Simulation summary

PbGeSi$_{8}$ (R3m, rhombohedral) was studied in PET-MAD-S 1.6 (machine-learned potential) (remark: without LO-TO splitting), where its highest zone-center phonon frequency equals 497 cm-1.
Within PET-OMat-S (machine-learned potential), MgYScPt$_{2}$ (I$\bar{4}$m2, tetragonal) (+1% biaxial strain parallel to (001)) (remark: without LO-TO splitting) is found to have a highest zone-center phonon frequency of 326 cm-1.
Within optB88-vdW, BaS$_{2}$O$_{6}$ (R3, rhombohedral) (fixed CaS$_{2}$O$_{6}$ cell) (remark: without LO-TO splitting) is found to have a highest zone-center phonon frequency of 1151 cm-1.
SrBiBS$_{4}$ (C2/m, monoclinic) (+1.2% biaxial strain parallel to (100)) was studied in PBEsol (remark: without LO-TO splitting), where its highest zone-center phonon frequency equals 886 cm-1.
GaNbO$_{4}$ (F$\bar{4}$3m, cubic) (ε = +1.5% along [110], all other strain components zero) was studied in N12 (remark: without LO-TO splitting), where its highest zone-center phonon frequency equals 999 cm-1.
Within PBEsol+D3, KLiCu$_{2}$Br$_{4}$ (I222, orthorhombic) (remark: without LO-TO splitting) is found to have a highest zone-center phonon frequency of 355 cm-1.
Ba$_{2}$CuSeO$_{6}$ (Fm$\bar{3}$m, cubic) was studied in r2SCAN (remark: without LO-TO splitting), where its highest zone-center phonon frequency equals 566 cm-1.
CN (Pnnm, orthorhombic) (-4.5% biaxial strain parallel to (010)) was studied in r2SCAN (remark: without LO-TO splitting), where its highest zone-center phonon frequency equals 1492 cm-1. When unstrained CN (Pbca) is measured, the highest zone-centre phonon is 2340 cm⁻¹ (20 K, Raman spectroscopy).
Within r2SCAN, CaHfF6 (Fm-3m) (remark: doubtful: two programs disagree under PBEsol; without LO-TO splitting) is found to have a highest zone-center phonon frequency of 641 cm-1.
VSiW (I4mm, tetragonal) was studied in SevenNet-l3i5 (machine-learned potential) (remark: without LO-TO splitting), where its highest zone-center phonon frequency equals 304 cm-1.
Cu$_{3}$Ti (Fm$\bar{3}$m, cubic) was studied in HSE06 (remark: without LO-TO splitting), where its highest zone-center phonon frequency equals 267 cm-1.
Within HSE06, In$_{2}$GaAlTe$_{4}$ (C2, monoclinic) (remark: without LO-TO splitting) is found to have a highest zone-center phonon frequency of 319 cm-1.
Within PBEsol, Lu$_{4}$PAsBiSb (P2/m, monoclinic) (fixed Sc$_{4}$PAsBiSb cell) (remark: without LO-TO splitting) is found to have a highest zone-center phonon frequency of 316 cm-1.
Within PBEsol, MgHg$_{2}$Zn$_{3}$S$_{6}$ (P3m1, trigonal) (P = 0.5 GPa) (remark: without LO-TO splitting) is found to have a highest zone-center phonon frequency of 384 cm-1.
LaRh$_{2}$Si$_{2}$N (I4/mmm, tetragonal) (biaxially strained by +4.5% in the (100) plane, cell otherwise fixed) was studied in r2SCAN (remark: without LO-TO splitting), where its highest zone-center phonon frequency equals 756 cm-1.
Within PBEsol, Ba3MoO6 (C2/m) (+1.5% biaxial strain in the (001) plane, other dimensions held) (remark: without LO-TO splitting) is found to have a highest zone-center phonon frequency of 729 cm-1.
Within PBEsol, BaAgSn$_{3}$ (I4mm, tetragonal) (remark: without LO-TO splitting) is found to have a highest zone-center phonon frequency of 167 cm-1.
IrZnCuGa (F$\bar{4}$3m, cubic) was studied in PET-OMAD-S (machine-learned potential) (remark: without LO-TO splitting), where its highest zone-center phonon frequency equals 206 cm-1.
Within PBEsol, Rb2CuAuC4 (Pmmm) (at 0.5 GPa) (remark: without LO-TO splitting) is found to have a highest zone-center phonon frequency of 2005 cm-1.
Within PBEsol, SrCaCd2Sn2 (P3m1) (remark: without LO-TO splitting) is found to have a highest zone-center phonon frequency of 178 cm-1.
NaYIn$_{2}$Br$_{6}$ (R3, rhombohedral) (shear strain of +1.8% between the [0001] and [11$\bar{2}$0] directions) was studied in PBEsol (remark: without LO-TO splitting), where its highest zone-center phonon frequency equals 188 cm-1.
ScAlN2 (Pmc21) (-0.75% uniaxial strain along [010]) was studied in PBEsol (remark: without LO-TO splitting), where its highest zone-center phonon frequency equals 744 cm-1.
hcp Cd (P63/mmc) (at 1.5 GPa) was studied in r2SCAN (remark: doubtful: two programs disagree under PBEsol; without LO-TO splitting), where its highest zone-center phonon frequency equals 94 cm-1.
Within GAM, HfRhNiCu (Pmmm, orthorhombic) (-1.6% biaxial strain parallel to (001)) (remark: without LO-TO splitting) is found to have a highest zone-center phonon frequency of 245 cm-1.